InGa3O6 (Cm, monoclinic) by DFT-HSE06 → calculated direct gap E_g^dir 3.61 eV, calculated band-gap energy (incl. SOC) 3.35 eV; vs expt.: (In0.25Ga0.75)2O3 (alloy): band gap 4.55 eV (film); In0.5Ga1.5O3 (alloy, monoclinic beta-Ga2O3 type (dominant), C2/m): band gap 4.55 eV (film)
HfSiO4 (I41/amd, tetragonal) by G0W0@r2SCAN → calculated difference between the direct and fundamental G0W0 band gaps without excitonic effects 0.37 eV
changchengite (BiIrS) by DFT-r2SCAN → atomic volume 19.7 A^3/atom
LiSn32Te32 (P-43m, cubic), NM calculation by r2SCAN+rVV10 → D_calc 6.39 g/cm3, cohesive energy of the solid 3.25 eV per atom, N(E_F) 0.195 per eV per atom
Hf5TiN5 (C2/m, monoclinic) by DFT-r2SCAN → bulk modulus 247 GPa
Zr13Zn2 (P-1, triclinic) by DFT-r2SCAN → bulk modulus 97 GPa
Ag4SiO4 (P42/n, tetragonal) by an optimally tuned hybrid with spin-orbit coupling → calculated bandgap energy 2.98 eV
L21 YPd2Sn(110) surface by DFT-r2SCAN → γ_surf 1.05 J/m²
ZnSe(110) surface by RPBE → DFT-RPBE adsorption energy E_ads of H 1.79 eV
La4MgMo2O12 (P-1, triclinic) by r2SCAN+U → atomic volume 13.6 A^3/atom
beta-B2O3 (Cmc21, orthorhombic) by DFT-r2SCAN → clamped-ion permittivity ε_∞ computed with the r2SCAN functional 2.89
Mg7Cd16Zn8WSe32 (P1, triclinic) by r2SCAN+rVV10 → enthalpy of formation -0.83 eV per atom
KCd2Sb2 (I4/mmm), (001) surface by r2SCAN+rVV10 → γ_surf 0.27 J/m²
cadmium dolomite (MgCd(CO3)2), (10-14) surface by band alignment in G0W0 (on r2SCAN's bands) → G0W0 ionization potential of the most stable surface 9.04 eV, G0W0 electron affinity of the most stable surface 2.01 eV
BaB4S7 (Pmn21) by DFT-HSE06 → calculated direct gap E_g^dir 3.71 eV
HgIn2SnP4 (I-42m, tetragonal) by HSE06+D3 → calculated bandgap energy 1.09 eV
Mg5Ga2 (Ibam, orthorhombic), hydrogen in an interstitial position by DFT-r2SCAN → change in total magnetic moment of the cell on adding one H atom 0.00 μ_B
NbIrGe (Pnma, orthorhombic) by DFT-r2SCAN → atomic volume 15.6 A^3/atom; vs expt.: volume 15.52 Å³/atom (diffraction)
TaPd12In3 (I4/mmm, tetragonal) by DFT-r2SCAN → atomic volume 15.8 A^3/atom
Ti4N5 (I4/m), (001) surface by DFT-r2SCAN → non-dissociative H2O adsorption energy with the r2SCAN functional -0.78 eV
Cu7TlP16 (P1, triclinic) by DFT-r2SCAN → enthalpy of formation -0.08 eV per atom
Mg4ZnSe5 (R3m) by a fit to the RPA's screening (on r2SCAN's bands) → inverse screening length 1.15 Å⁻¹
MnIr7N16 (P1, triclinic) by DFT-r2SCAN → maximum magnetic moment on an individual atom 2.73 μ_B, volume magnetization μ_0M 0.00 T, lowest energy among non-FM spin configurations, referenced to FM -35 meV per magnetic atom
Ga3AlN4 (Pm, monoclinic), osmium dopant on a gallium site by the study of a defect in HSE06 (with r2SCAN's lattice and size correction) → HSE06 donor ionization energy 0.80 eV, HSE06 defect acceptor level above the VBM 3.31 eV, deepest defect level from the nearest band edge (HSE06) 1.03 eV